zinc-blende gallium(III) phosphide (F-43m), (110) biaxial strain, ε = +2% by GFN1-xTB (tight binding) (remark: without LO-TO splitting) -> highest phonon wavenumber at q = 0 (without LO–TO splitting) 295 1/cm [expt.: unstrained GaP (zincblende, F-43m): highest zone-centre phonon 365 cm⁻¹ (quoted experimental phonon frequency)]
cubic trilithium bismuthide, -1.5% [111] uniaxial strain by PET-OMat-S (machine-learned potential) (remark: without LO-TO splitting) -> highest phonon wavenumber at q = 0 (without LO–TO splitting) 328 1/cm
cubic perovskite KNiF3 (Pm-3m), +1.5% biaxial strain in the (001) plane, other dimensions held by r²SCAN (remark: not the ground state; without LO-TO splitting) -> highest phonon wavenumber at q = 0 (without LO–TO splitting) 437 1/cm [expt.: unstrained KNiF3 (cubic perovskite, Pm-3m): highest zone-centre phonon 458 cm⁻¹ (highest of three infrared-active f1u modes, infrared absorption)]
wurtzite indium(III) phosphide, (0001) biaxial strain, ε = +1% by PET-OMAD-S+D3(BJ) (machine-learned potential) (remark: without LO-TO splitting) -> highest phonon wavenumber at q = 0 (without LO–TO splitting) 335 1/cm [expt.: unstrained InP (zinc blende (B3), F-43m): highest zone-centre phonon 306.9 cm⁻¹ (confocal micro-Raman)]